1. (100)-oriented InAl4PSb4 surface [I-4], 9.6 Å slab: HSEsol calculated bandgap 0.88 eV
2. (10-10)-oriented FrMnBr3 surface [P63/mmc], 13.2 Å slab: HSE06 (remark: not the ground state) calculated bandgap 4.02 eV
3. (001)-oriented Ag2In surface [Cmcm], 4.8 Å slab: r2SCAN calculated bandgap 0.00 eV
4. RhTeBr [P21/m]: EV93 calculated bandgap 0.40 eV
5. Zr3Ta2AlC2 [P3m1]: HSE06 calculated bandgap 0.00 eV
6. NaFeH3 [P63/mmc], (11-20) surface, 10.0 Å film: PBEsol calculated bandgap 0.00 eV
7. MoCr [Fd-3m]: r2SCAN calculated bandgap 0.00 eV
8. TiTaNbRh [F-43m]: HSEsol calculated bandgap 0.00 eV
9. (101)-oriented alpha-cristobalite germania surface, 8.2 Å slab: LDA calculated bandgap 3.54 eV [observed: bulk GeO2 (amorphous): optical gap 5.63 eV]
10. (001)-oriented LaIrGe2 surface [Cmcm], 4.4 Å slab: HSE06 calculated bandgap 0.00 eV
11. InSb2S4Cl [C2/m]: HSE06+D3(BJ) calculated bandgap 2.20 eV [observed: band gap 1.8 eV (UV-vis diffuse reflectance)]
12. SrCa3Pd4 [P4/mmm]: PBEsol calculated bandgap 0.00 eV